| Crystal | Symmetry | System | lab value | Functional | Remark | Result |
|---|---|---|---|---|---|---|
| CdZnI4 | P-4m2 | neutral I vacancy (next to 2 Zn), 24-atom cell | - | LMBJ | - | theoretical widest gap near the Fermi level 2.061 eV; theoretical gap between filled and empty levels 0.000 eV |
| Cd₂HgS₂Te | Imm2 | neutral Cd vacancy, 30-atom supercell, referenced to the pure elements | - | HSE06 | doubtful: it includes the strain energy of another functional's geometry | defect formation energy 3.85 eV |
| RbAuI4O12 | C2 | neutral Au-on-I antisite (site 1 of 2), 36-atom cell | undoped RbAuI4O12 (C2): band gap = 2.5 eV | r2SCAN+D3(BJ)-ATM | - | theoretical widest gap near the Fermi level 1.187 eV; theoretical gap between filled and empty levels 1.187 eV |
| TaCrGa | C2/m | Mn-on-Cr substitution, 1 out of 12 | - | HSE06 | - | substitution energy 0.80 eV |
| Ge₂O₃ | R3̄ | - | - | r2SCANh | - | onset of strong absorption (10 per μm) 4.585 eV; reflectance at 589 nm 11.69 %; refractive index at 589 nm 2.039; extinction coefficient at 589 nm 0.000; refractive index at 193 nm 1.976; extinction coefficient at 193 nm 0.737 |
| Cr₂GaC MAX phase | P6₃/mmc | Au-on-Ga substitution, 1 out of 8 | - | PBEsol+DMFT | - | largest lasting moment of a d shell in the paramagnet 0.344 μB; largest instantaneous moment of a d shell 1.949 μB |
| Ni₃ZnAl₂ (110) surface | P4/mmm | 8.1 Å thick | - | LDA | - | density of states within about 0.2 eV of the Fermi level 0.470 states/eV per atom |
| Ag₂Al₂SSe₃ (100) surface | C2 | 16.3 Å thick | - | HSE06 | - | theoretical band gap 2.54 eV |
| Sc₂SiTe (101̄0) surface | R3̄m | 6.8 Å thick | - | LDA | - | work function 3.45 eV |
| MnGeSe₄ | P2/m | - | - | HSE06 | - | theoretical band gap 0.00 eV |
| Sr₂MgZnBi₄ (100) surface | I4̄m2 | 6.8 Å thick | - | r2SCAN+SOC | doubtful: it includes the strain energy of another functional's geometry | surface energy 0.56 J/m2 |
| MgGa5 | R32 | - | - | PBEsol | - | lattice constant a 5.129 Å; lattice constant c 14.23 Å |
| Hf₂TaNb₃N₆ | P3m1 | Pb-on-Hf substitution (site 1 of 2), 1 out of 8 | - | r2SCAN+rVV10 | - | substitution energy 7.39 eV |
| MgY2S4 | Cmc21 | neutral F interstitial, 42-atom cell, from the pure elements | - | r2SCAN | - | defect formation energy -1.88 eV |
| AuAg₄In (112̄0) surface | P3m1 | 8.9 Å thick | - | SOGGA | doubtful | density of states within about 0.2 eV of the Fermi level 0.361 states/eV per atom |
| PdAgSn₄ (101) surface | P4/mmm | 15.1 Å thick | - | r2SCAN+SOC | - | work function 4.29 eV |
| AlNbO₄ (010) surface | P2₁2₁2 | 7.4 Å thick | - | GW (G0W0@r2SCAN) | - | theoretical smallest direct gap 4.928 eV |
| VPd₈ | I4/mmm | Au-on-Pd substitution (next to 10 Pd and 2 V), 1 out of 24 | - | MS-B86bl | doubtful: it includes the strain energy of another functional's geometry | substitution energy 0.05 eV |
| Rh₆BSn₄ | P6₃/mmc | neutral Sn vacancy (site 1 of 3), supercell size: 44 atoms | - | vdW-DF-cx | - | density of states within about 0.4 eV of the Fermi level 0.461 states/eV per atom |
| Ag₂ZnSnS₄ | I4̄2m | Pt-on-Sn substitution, 1 out of 4 | - | r2SCAN | doubtful | substitution energy 2.37 eV |
| Sc6PtP2Se3 | P-1 | neutral Pt-on-P antisite, 36-atom cell, from the pure elements | - | MACE-MPA-0 (machine-learned potential) | - | defect formation energy 1.39 eV |
| ScPtAgIn | - | film, in (110) orientation,, ≈12 Å thick, Ag → Au substitution at the outermost Ag sites | - | r2SCAN | doubtful | density of states within about 0.2 eV of the Fermi level 0.476 states/eV per atom |
| Rb2CdNiF6 | Fm-3m | - | - | r2SCAN | not the ground state | shear modulus (Hill average) 35.01 GPa; Young's modulus (Hill average) 91.09 GPa; elastic constant C11 140.4 GPa; elastic constant C12 44.05 GPa; elastic constant C44 28.22 GPa; largest spin moment on one atom 1.755 μB |
| TiMo2S6 | Cm | sheet, 2 layers | - | HISS | doubtful | ionization energy 6.69 eV |
| Ba₃SiO₅ | I4/mcm | Te-on-Si substitution, 1 out of 4 | - | r2SCAN | - | lattice constant a 7.346 Å; lattice constant c 11.59 Å; mean distance from the doped site to its 4 nearest neighbours 1.946 Å; change in volume per atom 4.098 % |
| CeOsSi3 | I4mm | (100) surface, 8.3 Å film | - | r2SCAN | - | work function 4.23 eV |
| V₂WCr₃ | Cmmm | - | - | PBEsol | - | energy of formation -0.07 eV/atom |
| rock-salt PbPo (110) surface | - | 9.3 Å thick | - | TASK | - | ionization energy 4.65 eV |
| La₂MoO₆ | P2₁/c | - | La2MoO6 (I-42m): band gap = 3.65 eV (powder, absorption edge from reflection spectrum) | HSE06 | - | theoretical widest gap near the Fermi level 3.919 eV; theoretical gap between filled and empty levels 3.919 eV |
| Ti2SiAs3 | P-4m2 | - | - | HSE12s | - | density of states within about 0.4 eV of the Fermi level 0.266 states/eV per atom |
| C15 NbCr₂ | Fd3̄m | Au-on-Nb substitution, 1 out of 8 | - | HISS | - | density of states within about 0.4 eV of the Fermi level 0.520 states/eV per atom |
| Pb2Sn4Zn2SeS7 | P1 | - | - | BEEF-vdW | - | mean electron mass 0.29 m_e |